DFT results

## CuPtF₆ [No. 148], +1% uniaxial strain along [0001]
r2SCAN results
lattice parameter a: 4.918 Å
unit-cell edge length c: 13.89 Å
density ρ: 6.381 g/cm^3
average nearest-neighbour interatomic distance: 1.957 Å
smallest first-neighbour distance of platinum: 1.953 Å
longest Pt–neighbour distance in the first coordination sphere: 1.953 Å

## Heusler ZrRu₂Sn
r2SCAN results
lattice parameter a: 6.439 Å
density ρ: 10.25 g/cm^3
average nearest-neighbour interatomic distance: 2.788 Å

## Sr₂Pt₃Cu [No. 166]
r2SCAN results
lattice parameter a: 5.598 Å
unit-cell edge length c: 12.90 Å
density ρ: 11.72 g/cm^3
average nearest-neighbour interatomic distance: 2.838 Å
mean interatomic distance between strontium and its 16 nearest neighbouring atoms: 3.254 Å

## orthorhombic PdSi, -1.2% uniaxial strain along [001]
r2SCAN results
lattice parameter a: 5.573 Å
unit-cell parameter b: 3.487 Å
unit-cell edge length c: 6.065 Å
density ρ: 7.581 g/cm^3
average nearest-neighbour interatomic distance: 2.433 Å
smallest first-neighbour distance of palladium: 2.433 Å
expt.: PdSi (Pnma): a = 5.65, b = 3.4, c = 6.15 Å (powder, X-ray diffraction, on the paper's own axes); unstrained PdSi (MnP type, Pnma): density = 7.76 g/cm³

## ordered W₀.₅Mo₀.₅Pt₂ [No. 123], +0.8% uniaxial strain along [001]
r2SCAN results
lattice parameter a: 2.752 Å
unit-cell edge length c: 12.13 Å
density ρ: 19.17 g/cm^3
average nearest-neighbour interatomic distance: 2.742 Å
smallest first-neighbour distance of tungsten: 2.742 Å
longest W–neighbour distance in the first coordination sphere: 2.752 Å

## SrTaP₂O₈ [No. 12]
PBEsol results
lattice parameter a: 8.240 Å
unit-cell parameter b: 5.323 Å
unit-cell edge length c: 7.403 Å
density ρ: 4.696 g/cm^3
average nearest-neighbour interatomic distance: 1.660 Å
lattice parameter β (conventional cell): 92.84 degrees

## FeTaF6 [Fm-3m]
r2SCAN results
lattice parameter a: 8.030 Å
density ρ: 4.500 g/cm^3
average nearest-neighbour interatomic distance: 1.973 Å

## Au₂AgZn [No. 123]
r2SCAN results
lattice parameter a: 3.022 Å
unit-cell edge length c: 7.233 Å
density ρ: 14.26 g/cm^3
average nearest-neighbour interatomic distance: 2.748 Å

## Nb₄Cu₃ [No. 191]
r2SCAN results
lattice parameter a: 4.944 Å
unit-cell edge length c: 5.026 Å
density ρ: 8.777 g/cm^3
average nearest-neighbour interatomic distance: 2.564 Å

## Te₂SeSO₈ [No. 8]
r2SCAN results
lattice parameter a: 13.06 Å
unit-cell parameter b: 6.665 Å
density ρ: 4.448 g/cm^3
average nearest-neighbour interatomic distance: 1.717 Å
lattice parameter β (conventional cell): 108.3 degrees
mean interatomic distance between tellurium and its 5 nearest neighbouring atoms: 2.086 Å

## SnBr₂I₂ [No. 15], at 4.5 GPa
r2SCAN+D3(BJ) results
lattice parameter a: 12.43 Å
unit-cell parameter b: 5.427 Å
unit-cell edge length c: 10.61 Å
density ρ: 5.521 g/cm^3
average nearest-neighbour interatomic distance: 2.534 Å
smallest first-neighbour distance of bromine: 2.462 Å
expt.: SnBr2I2 (phase not stated) at ambient pressure: density = 3.631 g/cm³ (288 K)

## ordered Sn₀.₁₂₅Ge₀.₁₂₅Si₀.₇₅ [No. 38]
r2SCAN results
lattice parameter a: 3.958 Å
unit-cell parameter b: 7.931 Å
unit-cell edge length c: 11.24 Å
density ρ: 3.388 g/cm^3
average nearest-neighbour interatomic distance: 2.394 Å

## Ga₃PAs₂ [No. 119]
r2SCAN results
lattice parameter a: 3.958 Å
unit-cell edge length c: 16.76 Å
density ρ: 4.933 g/cm^3
average nearest-neighbour interatomic distance: 2.413 Å

## Cu2ZnSiSe2Te2 [Fmm2]
r2SCAN results
lattice parameter a: 8.093 Å
unit-cell parameter b: 8.215 Å
unit-cell edge length c: 11.46 Å
density ρ: 5.526 g/cm^3
average nearest-neighbour interatomic distance: 2.432 Å

## W2MoSi6 [C222]
r2SCAN results
lattice parameter a: 4.582 Å
unit-cell parameter b: 7.941 Å
unit-cell edge length c: 6.600 Å
density ρ: 8.742 g/cm^3
average nearest-neighbour interatomic distance: 2.559 Å

## AlBNAs [No. 38]
r2SCAN+D3(BJ) results
lattice parameter a: 3.286 Å
unit-cell parameter b: 3.967 Å
unit-cell edge length c: 9.860 Å
density ρ: 3.275 g/cm^3
average nearest-neighbour interatomic distance: 1.664 Å

## SeO2 [P42/mbc]
r2SCAN+D3(BJ) results
lattice parameter a: 8.330 Å
unit-cell edge length c: 5.073 Å
density ρ: 4.188 g/cm^3
average nearest-neighbour interatomic distance: 1.687 Å
smallest first-neighbour distance of selenium: 1.629 Å
longest Se–neighbour distance in the first coordination sphere: 1.804 Å
expt.: a = 8.35, c = 5.05 Å (tetragonal), density = 4.161 g/cm³ (selenolite, tetragonal, 299 K, X-ray diffraction)

## half-Heusler TiNiGe
r2SCAN results
lattice parameter a: 5.620 Å
density ρ: 6.705 g/cm^3
average nearest-neighbour interatomic distance: 2.434 Å
mean interatomic distance between nickel and its 8 nearest neighbouring atoms: 2.434 Å
expt.: TiNiGe (NiTiSi type, Pnma): density = 7.11 g/cm³ (293 K, X-ray density, X-ray diffraction)

## Sc3SeP2 [Immm]
PBEsol results
lattice parameter a: 3.735 Å
unit-cell parameter b: 5.298 Å
unit-cell edge length c: 11.27 Å
density ρ: 4.107 g/cm^3
average nearest-neighbour interatomic distance: 2.602 Å

## Sc₂AlGaW₂O₁₂ [No. 147]
r2SCAN results
lattice parameter a: 5.073 Å
unit-cell edge length c: 8.554 Å
density ρ: 6.501 g/cm^3
average nearest-neighbour interatomic distance: 1.941 Å

## Ag2ZnSiS4 [I-4], +0.8% uniaxial strain along [110]
HSE06 results
lattice parameter a: 5.743 Å
unit-cell edge length c: 10.25 Å
density ρ: 4.298 g/cm^3
average nearest-neighbour interatomic distance: 2.274 Å
smallest first-neighbour distance of silver: 2.554 Å
longest Ag–neighbour distance in the first coordination sphere: 2.617 Å
expt.: unstrained Ag2ZnSiS4 (monoclinic, Pc): density = 4.366 g/cm³ (calculated from X-ray cell)

## Ga₃AlP₂Sb₂ [No. 160], +2.4% uniaxial strain along [11-20]
r2SCAN results
lattice parameter a: 4.111 Å
unit-cell edge length c: 40.15 Å
density ρ: 4.521 g/cm^3
average nearest-neighbour interatomic distance: 2.460 Å
smallest first-neighbour distance of gallium: 2.368 Å
longest Ga–neighbour distance in the first coordination sphere: 2.655 Å

## BSe [No. 166], +0.8% biaxial strain in the (0001) plane
r2SCAN+D3(BJ) results
lattice parameter a: 3.278 Å
unit-cell edge length c: 21.14 Å
density ρ: 4.547 g/cm^3
average nearest-neighbour interatomic distance: 1.890 Å
smallest first-neighbour distance of boron: 1.679 Å
longest B–neighbour distance in the first coordination sphere: 1.679 Å

## Hf₄Al₂CN [No. 164]
r2SCAN results
lattice parameter a: 3.224 Å
unit-cell edge length c: 14.28 Å
density ρ: 10.26 g/cm^3
average nearest-neighbour interatomic distance: 2.423 Å